Crystal; Space group; System; Method; Remark; Result; observed
Pd Σ5(310) GB with Ge; -; -; our DFT code (PBE); -; "grain boundary energy (GBE) 0.325 J/m2; embrittling potency -0.115 eV per solute; segregation energy ΔE_seg for the least favourably bound solute atom -0.881 eV; dilation perpendicular to the boundary plane 0.860 Å"; -
rock-salt lanthanum antimonide; Fm-3m, no. 225; -; DFT-PBE; -; volume per atom 35.1 Å3/atom; volume = 34.35 Å³/atom (diffraction)
Cu5 K1 Te4; I4mm, no. 107; -; r²SCAN+rVV10; -; "density 6.50 g/cc; energy relative to competing phases 18 meV per atom; cohesion energy 3.42 eV/atom; density of states at the Fermi level 0.38 per eV per atom"; -
B12 H1 Ta5; P1, no. 1; spin polarization neglected; DFT-r2SCAN; -; volume per atom 8.9 Å3/atom; -
tetragonal LaOCl; P4/nmm; -; DD-r²SCANH with spin-orbit coupling; -; excess of the smallest direct bandgap over the fundamental bandgap at the DD-r2SCANH level 0.00 eV; -
(11-20)-oriented Zr2AlN MAX phase surface; -; -; r²SCAN+rVV10; -; work function Φ 3.18 eV; -
(001)-oriented In1 P1 Pt5 surface; P4/mmm, no. 123; another cut of the same face; DFT-r2SCAN; -; E_surf 1.56 J/m2; -
ZnTe with a CdTe content of 15% and phosphorus doping of 10^17 cm⁻³, for a growth temperature of 1000 °C and an anion share of 0; -; -; our DFT code (r²SCAN); in holes, at the solubility limit; base-10 logarithm of the doping limit per cm³ 20.29; -
Nb1 O6 Re1; C2, no. 5; -; r²SCAN+rVV10; -; "density 5.81 g/cc; energy relative to competing phases 17 meV per atom; cohesion energy 6.18 eV/atom"; -
(100)-oriented Ge1 Mg2 Pt2 Si1 surface; P21/m, no. 11; -; RPBE; -; "ΔE_H (RPBE) -0.10 eV; ΔE_CH3* (RPBE) 0.91 eV; RPBE adsorption energy difference ΔE_H − ΔE_CH3 -1.01 eV"; -
CsAu4Sn2; Fmm2; (010) surface; DFT-r2SCAN; -; work function Φ 1.16 eV; -
HgAlP3O9; P-6c2; -; DFT-r2SCAN; -; ΔE_f -2.28 eV/atom; -
(110)-oriented Sb1 Te1 Y2 surface; P4/mmm, no. 123; -; DFT-r2SCAN; -; E_surf 0.52 J/m2; -
tungsten ditelluride; Pmn21, no. 31; -; r²SCAN+rVV10; -; ΔE_f -0.12 eV/atom; formation enthalpy = -0.131 eV/atom (single crystal, 298.15 K, fluorine combustion calorimetry)
C15 CeOs2; -; -; DFT-PBE; -; magnetic moment 0.00 μB per atom; -
F6 Ir1 Li3; R3, no. 146; H_i; the study of a defect (r²SCAN, against HSE06's band edges); -; defect formation energy E_f (E_F at midgap, most favorable chemical potentials) 2.19 eV; -
ThFe2Si2; I4/mmm; no spin; DFT-r2SCAN; -; ΔE_f -0.51 eV/atom; -
c-GaN with 30% c-AlN (cubic phase, Mg doping level 10^16.5/cm³, T_growth = 960 °C, anion share = 1); -; -; VASP (PBEsol with hybrid band edges); -; acceptor ionization energy E_A 0.222 eV; -
aluminum-doped 4H-SiC with a doping concentration of 10^20.5 cm⁻³, annealed at 1200 °C after growth at 2200 °C, an anion share of 1 and a hydrogen pressure of 10^−1 bar; -; -; HSE06 with charged-cell correction; hydrogen from H2 or its compound with the anion, whichever gives it the lower chemical potential; acceptor ionization energy E_A 0.213 eV; -
MgPd2In; Fm-3m; -; DFT-r2SCAN; -; magnetic moment 0.00 μB per atom; -
BiTeI; P3m1; (01-12) surface; r²SCAN+rVV10; -; E_surf 0.35 J/m2; -
(105)-oriented α-thorium disilicide surface; -; -; r²SCAN+rVV10; -; work function Φ 3.65 eV; -
K2 O3 Sn2; I213, no. 199; -; DFT-HSE06; -; calculated smallest direct gap 1.79 eV; -
thallium oxyfluoride; P-43m, no. 215; -; DFT-r2SCAN; -; calculated band gap 0.00 eV; -
H/OH/SH-terminated Si(111) (θ = 1/3 each, ε = −2%); -; -; DFT-PBEsol; counted from the hydrogen-terminated face; change in surface stress 0.243 N/m; -
Ni2Al2Si; P-3m1; -; DFT-r2SCAN; -; volume per atom 12.9 Å3/atom; -
(101)-oriented gamma''-NbNi3 surface; I4/mmm, no. 139; spin polarization neglected; r²SCAN+rVV10; -; E_surf 3.31 J/m2; -
NbSiP; P4/nmm; -; DFT-r2SCAN; -; magnetic moment 0.00 μB per atom; -
Ge knocked out of SiC at −2.5% strain; -; -; PBEsol with the dimer method; -; barrier for return to the original site 0.795 eV; -
Ac2 Ge1 O6 Zn1; Fm-3m, no. 225; -; DFT-r2SCAN; -; magnetic moment 0.00 μB per atom; -
beryllium-doped GaAs (10^20.52 cm⁻³) codoped with sulfur (10^17.3 cm⁻³) and grown at T = 1000 °C with anion share 0.6; -; -; VASP (PBEsol); -; "log₁₀(p/cm⁻³) 20.52; compensating charge density (log10 of the value in cm⁻³) 17.13; log₁₀ solid solubility (cm⁻³) 20.94; chemical potential excess over saturation -0.133 eV"; -
Y2Rh; I4/mcm; -; DFT-PBE; -; volume per atom 24.8 Å3/atom; -